DFT results

monoclinic Ba(IO<sub>3</sub>)<sub>2</sub>·H<sub>2</sub>O (C2/c) | PBE0 | volume per atom: 15.3 Å³ per atom; vs experiment: volume 14.91 Å³/atom (diffraction)
tetragonal HoAu<sub>2</sub> (I4/mmm) | optB88-vdW | volume per atom: 20.8 Å³ per atom; vs experiment: volume 20.15 Å³/atom (diffraction)
Cs<sub>2</sub>AgBiBr<sub>6</sub> double perovskite | LAK | volume per atom: 37.8 Å³ per atom
cubic GdB<sub>6</sub> (Pm-3m) | BEEF-vdW | volume per atom: 10.0 Å³ per atom; vs experiment: volume 9.93 Å³/atom (diffraction)